Calculated properties

DFT-PBE run on orthorhombic Cr1 Hf1 N2 [Imm2] finished: computed VBM–CBM gap = 0.0 eV
DFT-PBE run on monoclinic ordered Hf0.5Ti0.5O2 [P2_1/m], at the lattice parameters of HfZrO4 finished: direction-averaged hole mass mh (harmonic mean) = 1.721 m_0
DFT-PBEsol run on orthorhombic O4 Ti1 W1 [Cmmm], +3% strain along [001], no Poisson relaxation finished: mean nearest-neighbour distance = 1.988 Å, shortest W nearest-neighbour distance = 1.965 Å, longest W–neighbour distance in the first coordination sphere = 2.029 Å
DFT-PBE run on rhombohedral ordered HgSe0.5Te0.5 [R-3m] finished: mean density of states in a window of roughly ±0.2 eV centred on EF = 0.558 states/eV per atom, mean Fermi velocity ⟨vF⟩ = 5.539 10⁵ m/s
DFT-PBEsol run on tetragonal ordered Sr0.5Ca0.5RuO3 [I-42m], [110] axis strained uniaxially by +1.5% finished: cell parameter a = 5.498 Å, unit cell dimension c = 7.648 Å, mass density = 6.117 g/cm^3, mean nearest-neighbour distance = 2.048 Å, shortest O nearest-neighbour distance = 1.912 Å, longest O–neighbour distance in the first coordination sphere = 2.004 Å
DFT (LDA) run on monoclinic Mo1 S8 Ti1 Zr2 [P2/m], [100] axis strained uniaxially by -2% finished: mean density of states in a window of roughly ±0.4 eV centred on EF = 0.398 states/eV per atom
SevenNet-0 (machine-learned potential) run on In3AlO6 [R3], +2% biaxial strain in the (10-10) plane, other dimensions held finished: E(ε) − E(0) = 9.846 meV/atom, mean biaxial stress (tension positive) = 6.326 GPa
DFT-PBE run on cubic Ta [Fm-3m] finished: volume per atom = 19 Å³ per atom; vs experimental value: Ta (P-421m): volume 18.41 Å³/atom (diffraction)
DFT-PBEsol run on monoclinic As3 Sb1 [Pm], pressurized to 0.5 GPa finished: volume per atom = 23 Å³ per atom
DFT-PBE run on Ga3PSb2 [I4/mmm] finished: mass density = 5.976 g/cm^3, mean nearest-neighbour distance = 2.614 Å, cell parameter a = 3.839 Å, unit cell dimension c = 18.23 Å, mean distance between the gallium site and the 6 closest atoms = 2.872 Å
DFT-PBE run on Cr2CoGa [Fm-3m], at 4.5 GPa finished: volume per atom = 13 Å³ per atom
PET-MAD-S 1.6 (machine-learned potential) run on tetragonal As2 S2 Sn1 Te2 [I-4m2] finished: enthalpy of formation = 0.1 eV atom⁻¹
HSE06@PBE run on orthorhombic F1 H7 Mg4 [Amm2] finished: computed minimum direct band gap = 5.970 eV
PBE0@PBE run on ordered GeSe0.5Te0.5, freestanding sheet, uniaxial strain of +2% in the sheet plane, transverse to the shortest primitive vector, no Poisson relaxation finished: computed minimum direct band gap = 1.789 eV
DFT-PBEsol run on tetragonal Al2 Ta1 Ti1 [P4/mmm] finished: mean density of states in a window of roughly ±0.2 eV centred on EF = 0.676 states/eV per atom
DFT-PBEsol run on rhombohedral KNbO3 [R3m], at 4 GPa (remark: without LO-TO splitting) finished: maximum zone-center phonon frequency (no LO-TO splitting) = 567 cm^-1; vs experimental value: KNbO3 (R3m) at ambient pressure: highest zone-centre phonon 600 cm⁻¹ (A1(TO) frequency)
GFN1-xTB (tight binding) run on hexagonal C1 Ge3 [P6_3mc] finished: volume per atom = 19 Å³ per atom
DFT-PBE run on rhombohedral ordered PbZr0.5Ti0.5O3 [R3m] finished: enthalpy of formation = -2.4 eV atom⁻¹
DFT-PBEsol run on Tl [Fm-3m] finished: mean density of states in a window of roughly ±0.2 eV centred on EF = 0.525 states/eV per atom, mean Fermi velocity ⟨vF⟩ = 11.86 10⁵ m/s
DFT-r2SCAN run on rhombohedral Al2 In1 O6 Sc1 [R3] finished: volume per atom = 10 Å³ per atom
DFT-PBE run on triclinic Ge2 Mg3 N8 Si2 Sn1 [P1] finished: volume per atom = 12 Å³ per atom
WC run on cubic Au3 Ga1 [Pm-3m] finished: enthalpy of formation = -0.1 eV atom⁻¹
MACE-MPA-0 (machine-learned potential) run on cubic Na1 Tl3 [Pm-3m] finished: enthalpy of formation = -0.1 eV atom⁻¹
Tersoff (force field) run on trigonal ordered Si0.25Ge0.75 [P3m1], +3% biaxial strain parallel to (0001) finished: E(ε) − E(0) = 22.36 meV/atom, mean biaxial stress (tension positive) = 5.178 GPa